| formula | symmetry | system | observed | theory | remark | result |
|---|---|---|---|---|---|---|
| BaMgO2 | P4/nmm | - | - | B3PW91 | - | calculated min. direct gap 4.675 eV |
| In2Ga5P3As4 | R3m | - | - | LC-ωPBE | - | calculated min. direct gap 5.906 eV |
| tetragonal Cu<sub>2</sub>I<sub>4</sub>Zn | I-42m, tetragonal | - | Cu2I4Zn (I-42m): band gap 3.1 eV (film, optical absorption) | DSH | - | calculated min. direct gap 4.219 eV |
| monoclinic BiK<sub>2</sub>Te<sub>4</sub>Y | P2/m, monoclinic | - | - | evGW0@PBEsol | - | calculated min. direct gap 2.425 eV |
| hexagonal CsLiSe | P-6m2, hexagonal | cell parameters taken from CsLiS | - | DD-PBE0 | - | calculated min. direct gap 3.629 eV |
| monoclinic Ge<sub>3</sub>In<sub>4</sub>P<sub>4</sub>Si | Cm, monoclinic | - | - | HSE06 | - | calculated min. direct gap 0.920 eV; hole conductivity effective mass (directional harmonic mean) 0.153 m_0 |
| tetragonal Si<sub>5</sub>Sn | I-4m2, tetragonal | - | - | GW (G₀W₀@HSE06) | - | calculated min. direct gap 0.982 eV |
| CuInSiO4 | Imma | - | - | HSE12s | - | calculated min. direct gap 1.873 eV |
| HgZn3Se2Te2 | P3m1 | +3% uniaxial strain along [11-20], other dimensions held | - | HSE06 | - | calculated min. direct gap 0.482 eV |
| cubic Hf<sub>3</sub>O<sub>8</sub>Sn | P-43m, cubic | - | - | HSE06 | - | calculated min. direct gap 5.821 eV |
| monoclinic Se<sub>6</sub>Sn<sub>2</sub>Ti | C2/m, monoclinic | - | - | r2SCAN | doubtful: the gap is so narrow that the bands may be crossed or inverted | calculated min. direct gap 0.433 eV |
| CsLiCdO2 | P3m1 | - | - | DD-RSH-CAM | - | calculated min. direct gap 3.697 eV |
| monoclinic FrInS<sub>2</sub> | C2/c, monoclinic | - | - | DD-PBE0 | - | calculated min. direct gap 4.232 eV |
| antiperovskite OSnSr<sub>3</sub> | Pm-3m, cubic | - | - | HSE06 | - | calculated min. direct gap 0.182 eV |
| 2H-stannic sulfide | - | +1.5% shear deformation between [11-20] and [1-100] | unstrained SnS2 (CdI2 type, P-3m1): smallest direct gap 2.88 eV (single crystal, forbidden direct transitions, optical absorption) | r2SCAN+D3(BJ) | - | calculated min. direct gap 2.235 eV |
| trigonal Cd<sub>3</sub>MgS<sub>3</sub>Se | P3m1, trigonal | +2.4% biaxial strain parallel to (0001) | - | WC | - | calculated min. direct gap 0.996 eV |
| rhombohedral manganese(II) metasilicate (MnSiO<sub>3</sub>) | R-3, rhombohedral | cell parameters taken from MnGeO<sub>3</sub> | - | DD-RSH-CAM | - | calculated min. direct gap 6.333 eV; maximum local spin moment 4.501 Bohr magnetons |
| Sr2SeF2 | I4/mmm | on the lattice of Ba2SeF2 | - | HSE06 | - | calculated min. direct gap 3.051 eV |
| monoclinic strontium metavanadate (SrV<sub>2</sub>O<sub>6</sub>) | C2/m, monoclinic | +1.6% biaxial strain parallel to (010) | - | HSE06 | - | calculated min. direct gap 4.301 eV |
| hexagonal WSi2 | P6222 | -0.5% uniaxial strain along [1-100] | - | r2SCAN+rVV10+SOC | doubtful: the gap is so narrow that the bands may be crossed or inverted | calculated min. direct gap 0.790 eV |
| w-boron nitride | P6<sub>3</sub>mc, hexagonal | under uniaxial strain of +2.4% in the [1-100] direction | BN (hexagonal (layered), P63/mmc): smallest direct gap 6.42 eV (film, 300 K, photocurrent excitation spectroscopy) | WC | - | calculated min. direct gap 7.685 eV |
| LiTlZrF6 | P312 | +1.5% biaxial strain in the (0001) plane | - | HSE06 | - | calculated min. direct gap 6.934 eV |
| monoclinic BeSe<sub>4</sub>Zn<sub>3</sub> | Pm, monoclinic | - | - | HSE06 | - | calculated min. direct gap 2.930 eV |
| tetragonal AlAs<sub>4</sub>Ga<sub>2</sub>Y | I-42m, tetragonal | - | - | r2SCAN | - | calculated min. direct gap 1.112 eV |
| monoclinic BaHf<sub>3</sub>S<sub>8</sub>Sr | Cm, monoclinic | - | - | HSE06 | - | calculated min. direct gap 2.743 eV |
| rhombohedral magnesium titanium trioxide (MgTiO<sub>3</sub>) | R3c, rhombohedral | cell parameters taken from MgSnO<sub>3</sub> | unstrained MgTiO3 (R-3): band gap 3.7 eV (298 K) | LDA | - | calculated min. direct gap 3.568 eV |
| trigonal CdTe<sub>5</sub>Zn<sub>4</sub> | P3m1, trigonal | - | - | HSE06 | - | calculated min. direct gap 1.800 eV |
| IrAsTe | Pmn21 | - | - | HSE03 | - | calculated min. direct gap 1.724 eV |
| orthorhombic Ca<sub>3</sub>F<sub>2</sub>Si | Cmcm, orthorhombic | - | - | LDA | - | calculated min. direct gap 1.089 eV |
| orthorhombic SSe<sub>3</sub>Sr<sub>4</sub> | Pmmm, orthorhombic | cell parameters taken from Ba<sub>4</sub>SSe<sub>3</sub> | - | HSE06 | - | calculated min. direct gap 3.183 eV |
| monoclinic F<sub>8</sub>OW<sub>2</sub> | C2/m, monoclinic | +3.6% equibiaxial strain in (001), other strain components zero | - | r2SCAN | - | calculated min. direct gap 0.306 eV |
| rhombohedral Ag<sub>2</sub>CdCl<sub>6</sub>Ge | R3, rhombohedral | - | - | WC | - | calculated min. direct gap 2.587 eV |